Calculated properties

## rhombohedral ordered Hf<sub>0.25</sub>Zr<sub>0.125</sub>Ti<sub>0.625</sub>N in #160
r²SCAN+SOC results
N(E) within ~0.4 eV of E<sub>F</sub>: 0.382 states/eV per atom

## 2H-TaS<sub>2</sub>
r²SCAN+D3(BJ) results
cell volume per atom: 19.6 Å³ per atom
experiment: volume = 19.18 Å³/atom (diffraction)

## orthorhombic SrLa<sub>2</sub>Cu<sub>4</sub>Ag<sub>2</sub> in #38
PET-OMAD-S (machine-learned potential) results
remark: doubtful: it relaxed to a cell whose proportions differ from the given one's by over 8%
cell volume per atom: 21.3 Å³ per atom

## tetragonal TiRu<sub>3</sub>Al<sub>2</sub> in #123, (110)-oriented surface, 8.5-Å-thick slab
GAM results
remark: doubtful: it includes the strain energy of another functional's geometry
surface energy γ: 2.73 J m-2

## monoclinic PtTa<sub>2</sub>S<sub>6</sub> in #12, As atom occupying a S lattice site (As<sub>S</sub>) (site 1 of 3), 1/18 substitution
HSE06+D3(BJ) results
N(E) within ~0.4 eV of E<sub>F</sub>: 0.088 states/eV per atom

## rhombohedral Cd<sub>2</sub>In<sub>2</sub>O<sub>5</sub> in #160
DFT-PBEsol results
G<sub>VRH</sub>: 26.66 GPa
E<sub>Hill</sub>: 74.91 GPa
elastic constant C<sub>11</sub>: 176.0 GPa
elastic constant C<sub>12</sub>: 133.6 GPa
elastic constant C<sub>13</sub>: 92.76 GPa
elastic constant C<sub>33</sub>: 194.9 GPa

## tetragonal Mo<sub>8</sub>Ru in #139
PET-OMAD-S (machine-learned potential) results
heat of formation: 0.07 eV/atom

## tetragonal Mg<sub>6</sub>VCrO<sub>8</sub> in #123, neutral O vacancy (Vac<sub>O</sub>) (next to 2 Cr and 4 Mg), supercell size: 32 atoms
HSE12s results
total spin moment per cell: 2 μ_B
maximum atom-resolved spin moment: 3.364 μ_B

## hexagonal TaNi<sub>3</sub> in #194, Nb atom occupying a Ta lattice site (Nb<sub>Ta</sub>), 1/6 substitution
DFT-r2SCAN results
ΔE<sub>sub</sub>: 0.21 eV

## orthorhombic Pt<sub>10</sub>LiPdAg<sub>4</sub> in #65
DFT-r2SCAN results
ΔH<sub>mix</sub> relative to Pt<sub>5</sub>PdAg<sub>2</sub> (I4/mmm) and Pt<sub>5</sub>LiAg<sub>2</sub> (I4/mmm): -5.129 meV/atom

## Ti<sub>4</sub>GaC<sub>3</sub> MAX phase
DFT-r2SCAN results
N(E) within ~0.4 eV of E<sub>F</sub>: 0.244 states/eV per atom

## trigonal TaWSe<sub>2</sub>Te<sub>2</sub> in #156, As atom occupying a Se lattice site (As<sub>Se</sub>) (site 2 of 4), 1/12 substitution
optB88-vdW results
remark: doubtful: it includes the strain energy of another functional's geometry
ΔE<sub>sub</sub>: 1.59 eV

## monoclinic Sc<sub>3</sub>Hf<sub>2</sub>N<sub>4</sub> in #12
DFT-PBEsol results
N(E) within ~0.4 eV of E<sub>F</sub>: 0.307 states/eV per atom

## orthorhombic In<sub>2</sub>BiSe in #70
HISS results
cell volume per atom: 27.4 Å³ per atom

## trigonal ZrCl in #164, two-dimensional structure, layer count 2
HSE03 results
calculated band gap E<sub>g</sub>: 0.00 eV

## orthorhombic Ba<sub>2</sub>SiO<sub>4</sub>
DFT-HSE06 results
calculated largest gap near E<sub>F</sub>: 6.465 eV
calculated HOMO-LUMO energy gap ΔE<sub>HL</sub>: 6.465 eV